{"formula": "TiNbMoCo", "sg": "Imm2, no. 44", "xc": "DFT-PBEsol", "near-Fermi-level density of states (DOS, window half-width ≈ 0.2 eV) [states/eV per atom]": 1.147, "average band velocity magnitude at EF [10⁵ m/s]": 2.839}
{"formula": "Heusler YAu2In", "sg": "Fm-3m, no. 225", "case": "(1 1 0) surface, d_slab = 4.9 Å", "xc": "DFT-PBEsol", "surface energy per unit area [J m-2]": 1.1}
{"formula": "MgAg2SiSSe3", "sg": "Cm, no. 8", "xc": "optB88-vdW", "calculated maximum gap around the Fermi energy [eV]": 0.760, "calculated E_LUMO − E_HOMO [eV]": 0.760}
{"formula": "rubidium tetrachloroaurate(III)", "sg": "C2/c, no. 15", "case": "Br_Cl center (4-fold site), 1 out of 24", "xc": "DFT-HSE06", "cell length a [Å]": 12.66, "lattice parameter b [Å]": 6.037, "lattice parameter c [Å]": 10.36, "mean distance between the dopant and the closest atom [Å]": 2.415, "relative change in mean atomic volume [%]": 0.997}
{"formula": "PdTe2O5", "sg": "C2/c, no. 15", "case": "O_i[0] center, 32-atom simulation cell, with respect to the elemental phases", "xc": "SevenNet-l3i5 (machine-learned potential)", "E_f [eV]": 0.5}
{"formula": "BaSrIr4CuSb3", "sg": "I2_12_12_1, no. 24", "xc": "TM", "near-Fermi-level density of states (DOS, window half-width ≈ 0.4 eV) [states/eV per atom]": 0.561}
{"formula": "ε-InSe", "sg": "P-6m2", "case": "sheet, 1 layer", "xc": "SCAN", "conduction band minimum below the vacuum level [eV]": 4.3, "experimental value": "InSe (layered, R3m): electron affinity 4.45 eV (few layers)"}
{"formula": "Hf6C3N2O", "sg": "C2/m", "case": "(100) surface, 6.8 Å film", "xc": "SevenNet-0 (machine-learned potential)", "surface energy per unit area [J m-2]": 1.6}
{"formula": "CrCo", "sg": "Pmma, no. 51", "case": "(0 0 1) surface, d_slab = 12.9 Å", "xc": "r2SCAN-L", "remark": "doubtful: it includes the strain energy of another functional's geometry", "surface energy per unit area [J m-2]": 3.1}
{"formula": "BaZn2Bi2", "sg": "P-3m1, no. 164", "xc": "DFT-PBEsol", "near-Fermi-level density of states (DOS, window half-width ≈ 0.2 eV) [states/eV per atom]": 0.088, "single-crystal elastic constant C11 [GPa]": 70.89, "single-crystal elastic constant C12 [GPa]": 24.15, "single-crystal elastic constant C13 [GPa]": 26.55, "single-crystal elastic constant C33 [GPa]": 61.36, "single-crystal elastic constant C44 [GPa]": -11.51}
{"formula": "Sr6Au9Ag3Al10Cd2", "sg": "P1, no. 1", "case": "intermediate defect pair", "xc": "PET-MAD-S 1.6 (machine-learned potential)", "remark": "doubtful", "E(pair) − E(isolated defects) [eV]": 0.056}
{"formula": "CsRbCa2Bi2", "sg": "P4mm, no. 99", "case": "v_Bi[0] center (site 1 of 2), 24-atom simulation cell, with respect to the elemental phases", "xc": "DFT-PBEsol", "E_f [eV]": 3.2}
{"formula": "Pd3AsSe", "sg": "C2/m", "case": "(001) surface, 12.8 Å film", "xc": "DFT-PBEsol", "near-Fermi-level density of states (DOS, window half-width ≈ 0.2 eV) [states/eV per atom]": 0.680}
{"formula": "K4Mg4As2BiSb", "sg": "I4mm, no. 107", "xc": "DFT-HSE06", "E_form [eV/atom]": -0.7}
{"formula": "NbCoTe2", "sg": "Cmce", "case": "sheet, 2 layers", "xc": "rVV10", "near-Fermi-level density of states (DOS, window half-width ≈ 0.2 eV) [states/eV per atom]": 0.906}
{"formula": "Ga6NPAs4", "sg": "Cm, no. 8", "case": "v_As[0] center (site 2 of 4), 36-atom simulation cell, with respect to the elemental phases", "xc": "DFT (LDA)", "remark": "doubtful: it includes the strain energy of another functional's geometry", "E_f [eV]": 2.5}
{"formula": "La2Cu2O5", "sg": "Pbam, no. 55", "xc": "HISS", "near-Fermi-level density of states (DOS, window half-width ≈ 0.4 eV) [states/eV per atom]": 0.182}
{"formula": "ScZrAl", "sg": "I4mm, no. 107", "case": "(1 0 0) surface, d_slab = 11.0 Å", "xc": "DFT-HSE06", "work function Φ [eV]": 3.5}
{"formula": "Zn7S3Te2Se2", "sg": "Imm2, no. 44", "xc": "Stillinger-Weber (force field)", "S-wave velocity of the polycrystalline material [km s⁻¹]": 2.643, "Debye temperature from elastic constants [K]": 309.1}
{"formula": "UCuGa", "sg": "P6_3/mmc, no. 194", "case": "(11-20) surface, d_slab = 4.6 Å", "xc": "DFT-r2SCAN", "surface energy per unit area [J m-2]": 1.5}
{"formula": "Fe3Sn7", "sg": "Im-3m, no. 229", "case": "Sn_Fe[0] center, 40-atom cell, Fe-rich growth conditions", "xc": "r2SCAN+rVV10", "E_f [eV]": -0.3}
{"formula": "LaAg2Si2", "sg": "I4/mmm", "case": "(100) surface, 4.3 Å film", "xc": "DFT-HSE06", "near-Fermi-level density of states (DOS, window half-width ≈ 0.2 eV) [states/eV per atom]": 0.364}
{"formula": "InBiTe", "sg": "Pnma, no. 62", "case": "Sb_Te center, doped with 12.5% antimony", "xc": "r2SCAN+D4", "remark": "doubtful", "calculated maximum gap around the Fermi energy [eV]": 0.556}
{"formula": "IrPt3", "sg": "P4/nmm, no. 129", "case": "(1 0 0) surface, d_slab = 4.1 Å", "xc": "HSEsol", "near-Fermi-level density of states (DOS, window half-width ≈ 0.2 eV) [states/eV per atom]": 1.231}
{"formula": "La2Zn4Ga3Sn", "sg": "C222, no. 21", "case": "Zr_La center, 1 out of 6", "xc": "DFT-r2SCAN", "cell length a [Å]": 6.096, "lattice parameter b [Å]": 6.083, "lattice parameter c [Å]": 10.72, "mean distance between the dopant and its 17 nearest neighbours [Å]": 3.351, "relative change in mean atomic volume [%]": -2.509}
{"formula": "Co2CuSn4", "sg": "R-3m, no. 166", "case": "(10-11) surface, d_slab = 10.5 Å", "xc": "DFT-r2SCAN", "work function Φ [eV]": 4.4}
{"formula": "Sn2ZrF8", "sg": "C2/m, no. 12", "case": "2D sheet, 2 monolayers", "xc": "rVV10", "conduction band minimum below the vacuum level [eV]": 2.4}
{"formula": "In7P6As", "sg": "R3m", "case": "Pb substituting for In (site 2 of 7), 1 in 21", "xc": "r2SCAN+rVV10", "remark": "doubtful: it includes the strain energy of another functional's geometry", "substitution energy E_sub [eV]": 1.6}
{"formula": "spinel Mg2VO4", "case": "Mo_V center, 1 out of 4", "xc": "DFT (LDA)", "near-Fermi-level density of states (DOS, window half-width ≈ 0.4 eV) [states/eV per atom]": 0.372, "spin polarization ratio near the Fermi energy [%]": 96.00, "total spin moment ms of the cell [Bohr magnetons]": 4.999, "highest spin magnetic moment among all atomic sites [Bohr magnetons]": 1.293}
{"formula": "La2Ir2Ni", "sg": "Immm, no. 71", "xc": "DFT-PBEsol", "volume per atom [Å³/atom]": 20}
{"formula": "FeCoAl2", "sg": "P4/mmm, no. 123", "case": "Ir_Co center, 1 out of 8", "xc": "MACE-MPA-0 (machine-learned potential)", "substitution energy E_sub [eV]": -0.6}
{"formula": "Ta4W3", "sg": "Cm, no. 8", "xc": "DFT-r2SCAN", "shortest interatomic contact [Å]": 2.739}